According to DFT (r2SCAN), Sc2Ti2O7 (C2/m) has a ρ_calc of 3.44 g cm⁻³, a decomposition energy (negative if stable) of 10 meV per atom and a cohesive energy (E_coh) of 6.94 eV atom⁻¹.
According to Meep, on r2SCAN with the gap of HSE06, spinel Na2WO4 has a metalens zone efficiency at 532 nm of 17.5 %.
According to DFT (r2SCAN), Mg5CdS6 (C2/m) has a theoretical band gap of 2.65 eV.
In the lab, Bi2Al4O9 (Pbam) shows a density of 6.12 g/cm³. According to r2SCAN0, Bi2Al4O9 (Pbam) has a theoretical smallest valence-to-conduction band separation at the same k-point of 5.22 eV, a ρ_calc of 6.33 g cm⁻³ and a decomposition energy (negative if stable) of -30 meV per atom.
At the DFT (r2SCAN) level, Sr2Pd3In (R-3m) shows a heat of formation of -0.69 eV atom⁻¹.
According to r2SCAN, from the Fermi surface, Co7Al3 (P4/mmm) has a mean plasma frequency of 4.16 eV.
At the hybrid DFT (HSE06) level, In2SbP (I-42d) shows a theoretical band gap of 0.75 eV.
At the DFT (r2SCAN) level, MnNi2As (Fm-3m) shows a highest magnetic moment on any atom of 3.76 μB, a net magnetization of 1.05 T, a magnitude of the spin polarisation P at the Fermi energy of 19 % and an energy gain of the FM state over the most stable alternative spin configuration of 62 meV per magnetic atom.
According to r2SCAN+rVV10, Nb3Te4Se2 (C2/m) has a ρ_calc of 6.95 g cm⁻³, a decomposition energy (negative if stable) of 16 meV per atom, a cohesive energy (E_coh) of 4.66 eV atom⁻¹ and a DOS(EF) of 0.31 per eV per atom.
At the DFT (r2SCAN) level, MAX-phase V2GaC shows an rms group velocity of electrons at the Fermi energy of 3.49 10⁵ m/s, a ħω_p,a of 4.48 eV, a b-axis plasma frequency of 4.48 eV and an intraband plasma frequency for c-axis polarisation of 2.84 eV.
According to r2SCAN, with independent particles, Fe6Co (R-3m) has a k_film(193 nm) of 1.62, a film RI at 193 nm of 0.82 and a thickness for OD 3 at 193 nm of 71 nm.
In the lab, BaY2O4 (Pnma) shows a thermal conductivity of 3.9 W/(m K) (polycrystal, 88% dense, 298 K, laser flash with Neumann-Kopp heat capacity). According to hybrid DFT (HSE06), BaY2O4 (Pnma) has an aa component of the lattice thermal conductivity tensor at 300 K (phonon Boltzmann equation, DFT-HSE06) of 3.67 W/m-K, a κL along b at 300 K (BTE, HSE06) of 8.13 W/m-K, a c-axis lattice thermal conductivity at 300 K from the Boltzmann transport equation with HSE06 of 3.07 W/m-K, a cutoff MFP giving half of the total lattice thermal conductivity at 300 K by the BTE with the HSE06 hybrid functional of 26.0 nm, an isotopically pure mean κL at 300 K (HSE06, BTE) of 4.97 W/m-K and a relative weight of the four-phonon channel in the scattering of phonons that carry heat, from HSE06-based Boltzmann transport at 300 K of 6.0 %.